How well do first-principles methods describe Ca4Al6WO16 (I-43m)?

Volume
- measured: 14.85 Å³/atom (diffraction)
- calculated, r2SCANh: 15.13 Å³/atom
- calculated, SCAN: 15.1 Å³/atom
- calculated, revTPSS: 15.45 Å³/atom
- calculated, PBE0: 15.25 Å³/atom
- calculated, rev-vdW-DF2: 15.36 Å³/atom
- calculated, GGA-PBE: 15.63 Å³/atom
- calculated, GGA-PBEsol: 15.22 Å³/atom
- calculated, PBE+U: 15.65 Å³/atom
- calculated, HSE06 hybrid DFT: 15.27 Å³/atom
- calculated, BLYP: 15.9 Å³/atom
- calculated, vdW-DF-cx: 15.3 Å³/atom
- calculated, r2SCAN+rVV10: 15.07 Å³/atom
- calculated, DFT-LDA: 14.72 Å³/atom
- calculated, r2SCAN meta-GGA: 15.2 Å³/atom

Lattice constant a
- measured: 9.29 Å (diffraction)
- calculated, DFT-LDA: 9.263 Å
- calculated, PBE0: 9.374 Å
- calculated, MS2: 9.364 Å
- calculated, r2SCAN meta-GGA: 9.358 Å
- calculated, vdW-DF2: 9.507 Å
- calculated, GGA-PBEsol: 9.367 Å
- calculated, rev-vdW-DF2: 9.397 Å
- calculated, r2SCAN+rVV10: 9.336 Å
- calculated, GGA-PBE: 9.451 Å
- calculated, SCAN: 9.342 Å
- calculated, vdW-DF3-opt2: 9.381 Å
- calculated, RPBE: 9.544 Å
- calculated, HSE06 hybrid DFT: 9.377 Å
- calculated, revPBE: 9.524 Å